DFT results

Task: estimate the the RPA on formation and cohesion (on r²SCAN's orbitals) result for CPbTi₂ MAX phase (remark: from hcp Ti).
Answer: formation energy E_f at the RPA level -0.633 eV per atom

Experiment gives O2Si (P41212) a formation enthalpy of -909.5 kJ/mol, or -3.142 eV/atom (α-cristobalite, 298 K) and a cohesive energy of 6.4 eV per atom (α-cristobalite).
Q: What does the RPA on formation and cohesion (on r²SCAN's orbitals) give for alpha-cristobalite O₂Si?
A: The formation energy E_f at the RPA level is -3.05 eV per atom and the RPA cohesive energy is 6.17 eV per atom.

Q: What does the RPA on formation and cohesion (on r²SCAN's orbitals) give for BBrMg₂N₂ (R3̄m)?
A: The formation energy E_f at the RPA level is -1.24 eV per atom and the RPA cohesive energy is 4.41 eV per atom.

Task: estimate the the RPA on formation and cohesion (on r²SCAN's orbitals) result for Ti3SiC2 (P63/mmc) (remark: from hcp Ti).
Answer: formation energy E_f at the RPA level -0.859 eV per atom

Q: What does the RPA on formation and cohesion (on r²SCAN's orbitals) give for S4N2 (P42nm)?
A: The formation energy E_f at the RPA level is 0.55 eV per atom and the RPA cohesive energy is 2.87 eV per atom.

Q: What does the RPA on formation and cohesion (on r²SCAN's orbitals) give for As₅Ca₂Cu₆ (I4/mmm) (remark: from grey As)?
A: The formation energy E_f at the RPA level is -0.416 eV per atom.

Q: What does the RPA on formation and cohesion (on r²SCAN's orbitals) give for Al₁₀MgO₁₆ (R3m)?
A: The formation energy E_f at the RPA level is -3.36 eV per atom and the RPA cohesive energy is 6.06 eV per atom.

As measured, Fe2O3 (R-3c) has a formation enthalpy of -824.2 kJ/mol and a cohesive energy of 2403.8 kJ/mol (atomization enthalpy from thermochemical formation enthalpies).
Task: estimate the the RPA on formation and cohesion (on r²SCAN's orbitals) result for alpha-Fe2O3 (R-3c).
Answer: formation energy E_f at the RPA level -1.70 eV per atom and RPA cohesive energy 4.86 eV per atom

Task: estimate the the RPA on formation and cohesion (on r²SCAN's orbitals) result for SrCa(O2)2 (C2).
Answer: formation energy E_f at the RPA level -2.17 eV per atom and RPA cohesive energy 4.32 eV per atom

Q: What does the RPA on formation and cohesion (on r²SCAN's orbitals) give for As₂CaNi₄ (P4₂/mnm) (remark: from grey As)?
A: The formation energy E_f at the RPA level is -0.496 eV per atom.

Task: estimate the the RPA on formation and cohesion (on r²SCAN's orbitals) result for Ba2In2O5 (Ima2) (remark: from fcc In).
Answer: formation energy E_f at the RPA level -2.35 eV per atom

Task: estimate the the RPA on formation and cohesion (on r²SCAN's orbitals) result for AlC₂Nb₄ (P6₃/mmc).
Answer: formation energy E_f at the RPA level -0.55 eV per atom and RPA cohesive energy 7.01 eV per atom

Q: What does the RPA on formation and cohesion (on r²SCAN's orbitals) give for Ruddlesden-Popper Ba₂O₄Zr (I4/mmm) (remark: from hcp Zr)?
A: The formation energy E_f at the RPA level is -3.39 eV per atom.

In experiments on Pt2V (Immm), the formation enthalpy is -111.6 kJ/mol, or -0.3856 eV/atom (direct synthesis calorimetry at 1473 K).
Q: What does the RPA on formation and cohesion (on r²SCAN's orbitals) give for MoPt2-type Pt₂V?
A: The formation energy E_f at the RPA level is -0.578 eV per atom.

Q: What does the RPA on formation and cohesion (on r²SCAN's orbitals) give for AgAsCa (P6̄2m) (remark: from grey As)?
A: The formation energy E_f at the RPA level is -0.835 eV per atom.

Task: estimate the the RPA on formation and cohesion (on r²SCAN's orbitals) result for Be2SnGeP4 (I-4) (remark: from white Sn).
Answer: formation energy E_f at the RPA level -0.37 eV per atom

Q: What does the RPA on formation and cohesion (on r²SCAN's orbitals) give for MgTeO4 (P2/c)?
A: The formation energy E_f at the RPA level is -1.85 eV per atom and the RPA cohesive energy is 4.08 eV per atom.

Measurements on CSi (3C, F-43m) find a formation enthalpy of -62.7 kJ/mol, or -0.325 eV/atom (298 K). Measurements on CSi (zincblende, F-43m) find a cohesive energy of 6.15 eV per atom.
Task: estimate the the RPA on formation and cohesion (on r²SCAN's orbitals) result for 2H-CSi (P6₃mc).
Answer: formation energy E_f at the RPA level -0.35 eV per atom and RPA cohesive energy 6.13 eV per atom

Q: What does the RPA on formation and cohesion (on r²SCAN's orbitals) give for D019 Ti3In (P63/mmc) (remark: from hcp Ti and fcc In)?
A: The formation energy E_f at the RPA level is -0.17 eV per atom.

Task: estimate the the RPA on formation and cohesion (on r²SCAN's orbitals) result for Ba(SCN)2 (C2/c).
Answer: formation energy E_f at the RPA level -0.56 eV per atom and RPA cohesive energy 4.99 eV per atom

Q: What does the RPA on formation and cohesion (on r²SCAN's orbitals) give for K₂N₂Si (Ibam)?
A: The formation energy E_f at the RPA level is -0.65 eV per atom.

Q: What does the RPA on formation and cohesion (on r²SCAN's orbitals) give for Al₂CS (I4̄2d)?
A: The formation energy E_f at the RPA level is -0.82 eV per atom and the RPA cohesive energy is 4.89 eV per atom.

Task: estimate the the RPA on formation and cohesion (on r²SCAN's orbitals) result for CaH₂S₂ (Pnnm).
Answer: formation energy E_f at the RPA level -1.07 eV per atom and RPA cohesive energy 3.41 eV per atom

Task: estimate the the RPA on formation and cohesion (on r²SCAN's orbitals) result for Y3C2 (P-3m1).
Answer: formation energy E_f at the RPA level -0.45 eV per atom and RPA cohesive energy 5.85 eV per atom

Q: What does the RPA on formation and cohesion (on r²SCAN's orbitals) give for Al₃P₃Si₂ (R3m)?
A: The formation energy E_f at the RPA level is -0.44 eV per atom and the RPA cohesive energy is 4.02 eV per atom.

Task: estimate the the RPA on formation and cohesion (on r²SCAN's orbitals) result for NO₂Ti₆ (P3̄1m) (remark: from hcp Ti).
Answer: formation energy E_f at the RPA level -1.69 eV per atom

Q: What does the RPA on formation and cohesion (on r²SCAN's orbitals) give for CoFe₇ (Im3̄m) (remark: from ferromagnetic hcp Co)?
A: The formation energy E_f at the RPA level is -0.061 eV per atom.

Task: estimate the the RPA on formation and cohesion (on r²SCAN's orbitals) result for CuK₂S₄V (Fddd).
Answer: formation energy E_f at the RPA level -1.127 eV per atom

Q: What does the RPA on formation and cohesion (on r²SCAN's orbitals) give for CaPd₂Si₂ (I4/mmm)?
A: The formation energy E_f at the RPA level is -0.73 eV per atom and the RPA cohesive energy is 4.26 eV per atom.

Task: estimate the the RPA on formation and cohesion (on r²SCAN's orbitals) result for AlSSi (R3̄m).
Answer: formation energy E_f at the RPA level -0.75 eV per atom and RPA cohesive energy 4.23 eV per atom

Task: estimate the the RPA on formation and cohesion (on r²SCAN's orbitals) result for Li₃P₁₁ (R3).
Answer: formation energy E_f at the RPA level -0.21 eV per atom and RPA cohesive energy 3.14 eV per atom

Task: estimate the the RPA on formation and cohesion (on r²SCAN's orbitals) result for La₃SbTe₂ (Immm).
Answer: formation energy E_f at the RPA level -1.61 eV per atom